stannite-type Cu2MnSnS4: theory against experiment

Curie-Weiss temperature. Calculations give -55 K with r2SCAN. Measurements give -25 K (for Mn, from the magnetic susceptibility, on a single crystal).

Lattice constant a. Calculations give 5.485 Å with r2SCAN, 5.513 Å with PBE and 5.418 Å with PBEsol. Experiment gives 5.518 Å (polycrystal).

Lattice constant c. Calculations give 10.8 Å with r2SCAN, 10.89 Å with PBE and 10.69 Å with PBEsol. Experiment gives 10.818 Å (tetragonal).